Computed values

r2SCAN meta-GGA predicts that HfSr₄O₆ (space group R3̄c, No. 167) has a volume of 15.7 Å³/atom. r2SCAN meta-GGA predicts that V₃S₄ (space group P6₃/m, No. 176) has a volume of 18.4 Å³/atom. Experimentally, it has a volume of 16.89 Å³/atom (100 K, diffraction). r2SCANh predicts that Sn₁₂TlZn₁₂As₆P₁₇ (space group P1, No. 1) has a volume of 23.5 Å³/atom. r2SCAN+rVV10 gives La₅Se₄S₄ (space group I4̄, No. 82) a volume of 26.8 Å³/atom. r2SCAN meta-GGA predicts that CdMg₂F₆ (space group P4₂/mnm, No. 136) has a volume of 12.2 Å³/atom. r2SCAN+rVV10 predicts that Zn11SnTe8Se4 (space group P1) has a volume of 26.9 Å³/atom. PBE0 gives Ba23Sr6ZnO30 (space group P1) a volume of 20.2 Å³/atom. HSEsol predicts that CdAgBa₃S₃F₃ (space group C222, No. 21) has a volume of 21.8 Å³/atom. r2SCAN meta-GGA predicts that Pt5Sn2 (space group P4/mmm) has a volume of 17.6 Å³/atom. r2SCAN meta-GGA gives AlGaHfSi (space group I4̄m2, No. 119) a volume of 16.1 Å³/atom. r2SCAN meta-GGA predicts that Zn28PdO30 (space group P31m) has a volume of 11.7 Å³/atom. r2SCAN meta-GGA predicts that In₂BiO₃F₃ (space group P2₁/c, No. 14) has a volume of 13.4 Å³/atom. r2SCAN+U gives VMn₇Si₁₆O₄₀ (space group P1, No. 1) a volume of 9.7 Å³/atom. r2SCAN meta-GGA gives GaIn₇O₁₂ (space group R3̄, No. 148) a volume of 12.7 Å³/atom. r2SCAN meta-GGA predicts that Ga₃NiYCa (space group I4̄m2, No. 119) has a volume of 20.4 Å³/atom. HSE06 hybrid DFT predicts that LiCu7Mo3O16(ClO4) (space group P1) has a volume of 13.5 Å³/atom. r2SCAN meta-GGA gives RbY₃C₅N₁₀ (space group C2/c, No. 15) a volume of 16.5 Å³/atom. r2SCAN meta-GGA gives Pb₂SrBaO₆ (space group Pmn2₁, No. 31) a volume of 15.3 Å³/atom. r2SCAN meta-GGA predicts that AlMg₂SbO₆ (space group R3, No. 146) has a volume of 10.2 Å³/atom. r2SCAN meta-GGA gives Pt₃Pd₄Ni (space group I4/mmm, No. 139) a volume of 14.7 Å³/atom. r2SCAN+U gives Nb₁₅CrNi₈O₄₈ (space group P1, No. 1) a volume of 11.2 Å³/atom. r2SCAN meta-GGA predicts that TiCdCu₂O₄ (space group I4̄2m, No. 121) has a volume of 11.7 Å³/atom. r2SCAN meta-GGA predicts that Yb2Ta4C5 (space group P-3m1) has a volume of 13.3 Å³/atom. r2SCAN meta-GGA predicts that Pd2Cu8Be9Pb (space group P4/nmm) has a volume of 11.2 Å³/atom. r2SCAN meta-GGA gives La₂Ca₃Ge₅ (space group Cmcm, No. 63) a volume of 25.7 Å³/atom. r2SCAN meta-GGA predicts that Pt₂USr (space group Pmmn, No. 59) has a volume of 24.8 Å³/atom. r2SCAN meta-GGA predicts that Ti2ZnN (space group P63/mmc) has a volume of 13.0 Å³/atom. r2SCAN meta-GGA predicts that PdMn₂ (space group Immm, No. 71) has a volume of 14.7 Å³/atom. DFT (PBEsol) predicts that Cu₂MgSi₂ (space group I4/mmm, No. 139) has a volume of 14.8 Å³/atom. HSEsol gives Be₇Cu₁₆SrGe₈Te₃₂ (space group P4̄, No. 81) a volume of 25.8 Å³/atom. r2SCAN+rVV10 predicts that Zn2BeS3 (space group Cmc21) has a volume of 17.5 Å³/atom. r2SCAN meta-GGA predicts that Sr3PtHfSnO9 (space group P21/c) has a volume of 13.1 Å³/atom.